Simulation summary

| crystal | space group | case | experiment | functional | remark | V/N [Å3/atom] |
|---|---|---|---|---|---|---|
| LiO3Cl | P2_1/m | - | - | PBEsol+D3 | doubtful: it relaxed to a cell whose proportions differ from the given one's by over 8% | 11.6 |
| NiAgSn8 | C222 | - | - | r2SCAN | - | 24.2 |
| LaSO | Cmce | -2.25% isotropic strain within the (001) plane | unstrained LaSO (Cmce): volume = 19.43 Å³/atom (diffraction) | r2SCAN | - | 18.9 |
| CdMg3S3Te | P3m1 | +1% isotropic strain within the (0001) plane | - | r2SCAN | - | 26.1 |
| Sn3GeO8 | Pmmm | - | - | PBE | - | 11.9 |
| Ga3PAsSb | Imm2 | - | - | r2SCAN | - | 23.8 |
| Sn2CSi5 | Cmm2 | -1.5% uniaxial strain along [010] | - | r2SCAN | - | 20.2 |
| rubidium tellurite (Rb2TeO3) | C2/m | +1% isotropic strain within the (010) plane | unstrained Rb2TeO3 (C2/m): volume = 22.73 Å³/atom (diffraction) | PBEsol | - | 23.4 |
| Cs4HfTiCl12 | R-3m | at 4 GPa | - | PET-OMat-S (machine-learned potential) | - | 26.8 |
| Cs4PbCl6 | R-3c | - | - | PW91 | - | 39.8 |
| PtNiCu2 | R3m | - | - | EAM (force field) | - | 12.2 |
| ordered Mg0.4Zn0.6O | R-3m | at 3 GPa | - | rigid-ion Morse (force field) | - | 9.1 |
| FePt2Ni | Pmmm | - | - | MACE-MPA-0 (machine-learned potential) | - | 13.7 |
| ordered Sc0.75In0.25N | P4/mmm | - | - | PW91 | - | 12.0 |
| Ba2LaTaO6 | Pmm2 | - | - | PBEsol | - | 17.7 |
| Cu2InAlO4 | P-31m | - | - | PBE | - | 12.2 |